Task: estimate the AM05+U result for MnAs2O6 (P-31m) (spins parallel).
Answer: magnetic moment per atom 0.56 Bohr magnetons per atom

Task: estimate the r²SCAN result for Ni3In (P63/mmc) (+1.5% biaxial strain in the (0001) plane).
Answer: magnetic moment per atom 0.20 Bohr magnetons per atom

Q: What does r2SCAN+rVV10 give for Al1 Mn2 S8 V3 (R-3m)?
A: The magnetic moment per atom is 0.29 Bohr magnetons per atom.

Task: estimate the r2SCAN-L result for Ni7 Ta1 (Fm-3m) (remark: doubtful).
Answer: magnetic moment per atom 0.24 Bohr magnetons per atom

Task: estimate the BLYP result for Ba3 Fe2 Ge1 O9 (P-3m1).
Answer: magnetic moment per atom 0.53 Bohr magnetons per atom

Task: estimate the PBEsol+SOC result for Fe3 Sn1 (P6₃/mmc).
Answer: magnetic moment per atom 1.64 Bohr magnetons per atom
When Fe3 Sn1 (P63/mmc) is measured, the saturation moment per atom is 1.7 μB (single crystal, 2 K, SQUID magnetometry).

Task: estimate the PBEsol result for Al1 C2 Cr2 Ti1 (P6₃/mmc) (external pressure of 20 GPa).
Answer: magnetic moment per atom 0.00 Bohr magnetons per atom

Task: estimate the r2SCAN-L result for TiCoCu (I4mm) (+2.4% biaxial strain in the (001) plane).
Answer: magnetic moment per atom 0.17 Bohr magnetons per atom

Task: estimate the PBEsol result for Au3 Cu1 Ni8 (P-6m2) (remark: doubtful).
Answer: magnetic moment per atom 0.26 Bohr magnetons per atom

Task: estimate the LDA result for Pt7 V1 (Fm-3m) (external pressure of 2 GPa) (remark: doubtful).
Answer: magnetic moment per atom 0.13 Bohr magnetons per atom

Task: estimate the PBEsol result for Cr2 S4 Zr1 (C2/m) (spins antiparallel between neighbouring (010) planes).
Answer: magnetic moment per atom 0.00 Bohr magnetons per atom

Task: estimate the TASK result for Mn2 Pu1 (P6₃/mmc) (remark: doubtful: the cells may be in different spin or electronic states, so their differences needn't come from the stated change).
Answer: magnetic moment per atom 2.71 Bohr magnetons per atom

Task: estimate the LDA result for Hg2 U1 (P6/mmm) (+2.4% (0001) biaxial strain).
Answer: magnetic moment per atom 1.02 Bohr magnetons per atom

Task: estimate the r²SCAN result for Fe5 Ga1 Ge1 Mn1 (Amm2) (+1.5% axial strain along [010] at fixed cross-section).
Answer: magnetic moment per atom 1.81 Bohr magnetons per atom

Task: estimate the LDA result for Co3 N1 Rh1 (Pm-3m).
Answer: magnetic moment per atom 1.12 Bohr magnetons per atom

Q: What does rMS-RPBEl give for Au1 Cr1 Se4 (P2/m) (two-up, one-down spin sequence)?
A: The magnetic moment per atom is 0.17 Bohr magnetons per atom.